PBEsol run on O3-CrNaO2 (remark: not the ground state) finished: volume = 10.2 Å^3/atom
PBE run on Zn2MgO3 [Cmc21, #36] finished: volume = 12.3 Å^3/atom
PBE run on Pd3IrSi4 [Pm, #6] finished: volume = 14.9 Å^3/atom
PBE run on In6NiMn2La [Pmmn, #59] finished: volume = 21.6 Å^3/atom
PBE run on Nb2Ta2AsP3 [C2, #5], +2% uniaxial strain along [100] finished: volume = 16.5 Å^3/atom
PBEsol run on ZrSr2GeO6 [Fm-3m, #225] finished: volume = 12.4 Å^3/atom
SevenNet-l3i5+D3(BJ) (machine-learned potential) run on Al5P2As3 [R3m, #160] finished: volume = 21.6 Å^3/atom
optB88-vdW run on NaBi [P4/mmm] finished: volume = 29.1 Å^3/atom
rev-vdW-DF2 run on B2NAs [P3m1, #156] finished: volume = 12.0 Å^3/atom
MACE-MPA-0 (machine-learned potential) run on B1 LiCl, +1.5% biaxial strain in the (110) plane finished: volume = 17.8 Å^3/atom [expt.: unstrained LiCl (Fm-3m): volume = 17.00 Å³/atom (diffraction)]
PET-OMat-S (machine-learned potential) run on TiWC2 [P-6m2, #187] finished: volume = 12.1 Å^3/atom
PBE run on Ru2TiHfO8 [P2/m, #10] finished: volume = 11.3 Å^3/atom
CHGNet 0.3.0 (machine-learned potential) run on Li2TaNbO6 [R3], +1.5% biaxial strain in the (11-20) plane finished: volume = 11.2 Å^3/atom
PBE run on NiPtCoFe [Pmmm, #47], -0.75% biaxial strain in the (001) plane finished: volume = 12.4 Å^3/atom
PBEsol run on ilmenite-type TiZnO3 [R-3, #148] finished: volume = 10.2 Å^3/atom
PBEsol run on Li3PS4 [I-42m, #121], at 2.5 GPa finished: volume = 18.0 Å^3/atom
r2SCAN run on NbTaC2 [R-3m, #166] finished: volume = 11.2 Å^3/atom
LDA run on Al6N3AsP2 [P31m, #157] finished: volume = 15.0 Å^3/atom
PET-OMat-S (machine-learned potential) run on TiW2ZrSi4 [Pmm2, #25], at 4 GPa finished: volume = 15.4 Å^3/atom
EAM (force field) run on beta-AlNi finished: volume = 13.3 Å^3/atom [expt.: volume = 11.96 Å³/atom (diffraction)]
WC run on NbTaNa2Se6 [Fm-3m, #225], at 4 GPa finished: volume = 24.6 Å^3/atom
vdW-DF-cx run on K2ClBr [R-3m, #166], -1.5% uniaxial strain along [11-20] finished: volume = 33.6 Å^3/atom
r2SCAN run on Sn2Os2Ho [I4/mmm, #139], at 1 GPa finished: volume = 21.4 Å^3/atom
PBEsol run on Ga4PAsSb2 [Cm, #8], -1.6% biaxial strain in the (001) plane finished: volume = 24.2 Å^3/atom
PBEsol run on Pb4IBr7 [Cm, #8] finished: volume = 36.8 Å^3/atom
PBEsol run on Li4Mg2SiSn [Cmm2, #35], +2% uniaxial strain along [001] finished: volume = 17.4 Å^3/atom
PET-MAD-S 1.6 (machine-learned potential) run on GaInAsSb [R3m, #160], -0.75% uniaxial strain along [11-20] finished: volume = 28.5 Å^3/atom
PBE run on PdSr2O3 [Immm, #71] finished: volume = 15.5 Å^3/atom [expt.: volume = 15.10 Å³/atom (diffraction)]
PBE+D3(BJ) run on ScSb3Se2Te4 [R3m, #160] finished: volume = 28.9 Å^3/atom
PBE run on Ag2AuAsO4 [I-42m, #121] finished: volume = 15.2 Å^3/atom
PBE run on GeTe [F-43m, #216] finished: volume = 38.3 Å^3/atom [expt.: GeTe (Fm-3m): volume = 26.81 Å³/atom (diffraction)]
r2SCAN run on CuZnSe2 [R3m], -1% biaxial strain in the (0001) plane finished: volume = 21.2 Å^3/atom